DFT results

DFT-PBEsol run on Zr2InSn (P4/mmm) finished: formation enthalpy = -0.44 eV atom⁻¹
RS-DDH run on monoclinic WMo2STe3Se2 (No. 8), -3% biaxial strain in the (001) plane finished: theoretical Eg^dir = 1.689 eV
DFT-r2SCAN run on Cs2GeCl5I (I4mm), -0.75% biaxial strain in the (110) plane finished: lowest ω_opt(Γ) (< 0 if imaginary) = 38.49 1/cm, average ε∞ = 3.076, directionally averaged long-wavelength refractive index = 1.754
DFT-PBEsol run on Au3BiS4 (I-42m) finished: N(E) within ~0.2 eV of EF = 0.608 states/eV per atom, GH = 9.12 GPa, Hill-averaged Young's modulus = 26.32 GPa, C11 = 83.98 GPa, C12 = 76.05 GPa, C13 = 73.27 GPa
DFT-HSE06 run on tetragonal K2Rb2SSe (No. 99) finished: volume = 36.8 Å³ per atom
DFT-r2SCAN run on trigonal CrHfAs2 (No. 164), +2% biaxial strain in the (0001) plane finished: N(E) within ~0.4 eV of EF = 0.454 states/eV per atom, maximum zone-centre phonon frequency ω_max of the modelled cell = 240.3 1/cm, maximum atom-resolved spin moment = 3.198 Bohr magnetons, energy relative to the unstrained structure = 8.168 meV atom⁻¹, half-trace of the in-plane stress tensor (compression negative) = 3.486 GPa
r2SCAN-L run on low-cristobalite gallium phosphate finished: theoretical Eg^dir = 4.773 eV; vs measured: GaPO4 (P3121): band gap = 7.1 eV
DFT-r2SCAN run on orthorhombic NbV2MoB4 (No. 38) finished: ρ = 6.969 g cm⁻³, average nearest-neighbour interatomic distance = 2.057 angstrom, a = 6.092 angstrom, b-axis length = 3.140 angstrom, c = 8.319 angstrom, V-site bond length averaged over the 7 nearest neighbours = 2.316 angstrom
r2SCAN+D3(BJ) run on rhombohedral GaAl3N4 (No. 160) finished: volume = 10.6 Å³ per atom
DFT-HSE06 run on orthorhombic VTi3C2Si2 (No. 25) finished: volume = 13.0 Å³ per atom
r2SCAN+D3(BJ) run on InSiTe2S (C2), at 1 GPa finished: lowest ω_opt(Γ) (< 0 if imaginary) = 40.44 1/cm
WC run on tetragonal TiCu3 (No. 123) finished: theoretical band gap = 0.00 eV